Q: What does GGA-PBE give for A15 V3Pb (space group Pm-3n)?
A: The DOS within ~0.2 eV of E_F is 1.363 states/eV per atom.

Q: What does r²SCAN give for K2TiF6 (space group P-3m1, no. 164)?
A: The lowest zone-center optical phonon frequency (negative if imaginary) is 61.50 1/cm, the average ε_∞ is 2.243, the mean long-wavelength refractive index is 1.498 and the n_e − n_o is -0.017.
Experiment gives it a refractive index of 1.475 (at 589 nm).

Task: estimate the GGA-PBEsol result for NiAs-type PtSb (space group P6_3/mmc, no. 194).
Answer: basal-plane ρλ 10.18 10⁻¹⁶ Ω m² and ρ × λ parallel to the c axis 11.32 10⁻¹⁶ Ω m²

Q: What does GGA-PBEsol give for YbAu2In (space group Fm-3m, no. 225)?
A: The V/N is 19.9 Å³ per atom.
Measurements on YbAu2In (Fm-3m) find a volume of 20.18 Å³/atom (diffraction).

Q: What does GGA-PBEsol give for SrAl2TiO6 (space group R32, no. 155) (remark: doubtful)?
A: The electron effective mass m* is 1.50 m_0.

Task: estimate the r2SCAN+D3(BJ) result for Ga4SeS3 (space group P3m1) (+1.6% biaxial strain in the (0001) plane).
Answer: theoretical bandgap energy 1.41 eV

Q: What does GFN1-xTB (tight binding) give for Si3C (space group R3m, no. 160) (at 10 GPa) (remark: doubtful: it relaxed to a cell whose proportions differ from the given one's by over 8%)?
A: The V/N is 15.1 Å³ per atom.

Q: What does r²SCAN give for ordered Cd0.8Hg0.2Se (space group P6_3mc, no. 186)?
A: The density is 5.965 g/cc, the mean NN distance is 2.661 Å, the lattice parameter along the a axis is 4.352 Å and the c-axis lattice parameter is 35.48 Å.

Q: What does GGA-PBE give for HgTiPt2 (space group Fm-3m, no. 225)?
A: The V/N is 17.0 Å³ per atom.

Task: estimate the rigid-ion Morse (force field) result for BaSc2ZrO6 (space group I-42m, no. 121).
Answer: V/N 13.0 Å³ per atom

Q: What does SevenNet-0 (machine-learned potential) give for antiperovskite Cr3GaN?
A: The formation energy per atom is -0.36 eV atom⁻¹.

Q: What does GGA-PBE give for CoPtB2 (space group Amm2, no. 38)?
A: The density is 12.21 g/cc, the mean NN distance is 2.003 Å, the lattice parameter along the a axis is 3.136 Å, the unit cell dimension b is 3.186 Å, the c-axis lattice parameter is 7.503 Å and the Pt-site bond length averaged over the 7 nearest neighbours is 2.288 Å.